DFT-HSE06 run on ZnPtO3 (space group Cmmm) finished: theoretical smallest direct gap = 2.136 eV, median energy of the optical transitions = 6.768 eV
DFT-HSE06 run on beta-CuCNS (space group R3m), -0.8% uniaxial strain along [11-20] finished: theoretical smallest direct gap = 3.686 eV, hole mass (harmonic mean over directions) = 0.691 m_e, energy relative to the unstrained cell = 0.038 meV/atom, uniaxial stress, positive in tension = -0.260 GPa; vs expt.: CuCNS (rhombohedral beta-CuCNS, R3m): smallest direct gap = 3.84 eV (film, UV-vis absorption)
HSE06+D3(BJ) run on NbWMoSe6 (space group Cm), at 3 GPa finished: density of states within about 0.2 eV of the Fermi level = 0.299 states/eV per atom
DD-r²SCANH run on C7H6ClNO2 (space group P-1), at 6 GPa finished: theoretical smallest direct gap = 5.515 eV
PET-OMAD-S (machine-learned potential) run on ordered ZrIrIn0.5Al0.5 (space group P-6m2) finished: shear modulus (Hill average) = 32.47 GPa, Young's modulus (Hill average) = 91.27 GPa, elastic constant C11 = 257.7 GPa, elastic constant C12 = 176.6 GPa, elastic constant C13 = 115.6 GPa, elastic constant C33 = 176.9 GPa
mBJ run on ordered Cs0.5K0.5IO3 (space group Pm) finished: median energy of the optical transitions = 9.559 eV
r²SCAN+rVV10 run on ReMn2Ga (space group Fm-3m) finished: theoretical band gap = 0.00 eV
DFT-r2SCAN run on ordered Hf0.5Zr0.5VCN (space group C2/m) finished: density = 8.127 g/cm³, mean distance to the nearest neighbour = 2.130 Å, lattice constant a = 20.35 Å, lattice constant b = 3.151 Å, lattice constant c = 5.421 Å, β of the conventional cell = 94.91 °
DFT-HSE06 run on Sc5Fe4Cu (space group P4/mmm) (remark: doubtful: the cell isn't fully relaxed) finished: volume = 18.2 Å³/atom
PET-MAD-S 1.6 (machine-learned potential) run on Cu2HgSnSe4 (space group I-4) finished: volume = 24.8 Å³/atom; vs expt.: Cu2HgSnSe4 (I-42m): volume = 24.25 Å³/atom (diffraction)
DFT-PBEsol run on Hf2MoCo6Al3 (space group P4/mmm) finished: volume = 13.0 Å³/atom
SOGGA run on AgCuInGaSe4 (space group I-4) finished: energy of formation = -0.38 eV/atom
HSE06+D3(BJ) run on SiSSe (space group Pmm2) finished: energy of formation = -0.60 eV/atom
PET-OMat-S (machine-learned potential) run on Lu3O (space group P63/mcm), +1.6% biaxial strain in the (10-10) plane finished: energy relative to the unstrained cell = 4.322 meV/atom, mean in-plane stress, positive in tension = 1.937 GPa
TASK run on V4Co5Sb5 (space group I-4) finished: theoretical band gap = 0.96 eV
DFT-r2SCAN run on CrPt2Cd (space group P4/mmm), -2.4% uniaxial strain along [110] finished: volume = 15.6 Å³/atom
DFT-r2SCAN run on MnO (manganese(II) oxide) (space group R3m) (remark: not the ground state) finished: volume = 13.6 Å³/atom; vs expt.: MnO (Fm-3m): volume = 10.99 Å³/atom (diffraction)
DFT-HSE06 run on Ni2AuZn (space group P4/mmm) (remark: doubtful: the cell isn't fully relaxed) finished: density of states within about 0.2 eV of the Fermi level = 0.387 states/eV per atom, spin polarisation near the Fermi level = -38.14 %, largest spin moment on one atom = 0.593 μB
AM05 run on ordered Ga0.5Al1.5NAs (space group Cm) finished: density of states within about 0.2 eV of the Fermi level = 0.045 states/eV per atom
r²SCAN+rVV10 run on Fe4PtPdNi2 (space group Cmmm) finished: lowest optical phonon at the zone centre (negative if imaginary) = 123.2 cm⁻¹
MACE-MPA-0 (machine-learned potential) run on Ir6Pt (space group C2/m) finished: volume = 14.5 Å³/atom
DFT-PBEsol run on Rb2MoWCl12 (space group R-3m) finished: net moment = 0.12 μB/atom
DFT-r2SCAN run on LaMnSbO6 (space group P312), at 3 GPa finished: largest spin moment on one atom = 2.632 μB, orbital moment of the most magnetic element = -0.018 μB
DFT-HSE06 run on Co9AgCu2 (space group P-1), -1.5% biaxial strain in the (001) plane, other dimensions held finished: theoretical band gap = 0.00 eV
DFT-r2SCAN run on La2YBiO4Te2 (space group Amm2), -3% uniaxial strain along [010] finished: mean electron mass = 0.96 m_e
MVS run on Hf6PtAl2 (space group P-62m), -0.8% uniaxial strain along [1-100] finished: density of states within about 0.2 eV of the Fermi level = 0.604 states/eV per atom
PET-OMat-S (machine-learned potential) run on Ta4VMn5 (space group P4/mmm), -1% biaxial strain in the (001) plane finished: energy relative to the unstrained cell = 4.169 meV/atom, mean in-plane stress, positive in tension = -4.867 GPa
GFN1-xTB (tight binding) run on ordered Sn0.0625Ge0.875Si0.0625 (space group P3m1) finished: volume = 24.6 Å³/atom
rVV10 run on CrPd2Ag (space group P4/mmm), at 4 GPa finished: orbital moment of the most magnetic element = 0.016 μB
PET-OMAD-S (machine-learned potential) run on Sc4Sb2PS (space group P4/mmm) (remark: without LO-TO splitting) finished: top optical phonon = 294 cm-1
DFT-r2SCAN run on AgIn8Bi2 (space group C2/m) (remark: doubtful: it includes the strain energy of another functional's geometry) finished: energy of formation = 0.06 eV/atom
HSE12 run on β-oxygen (space group R-3m) finished: theoretical band gap = 5.36 eV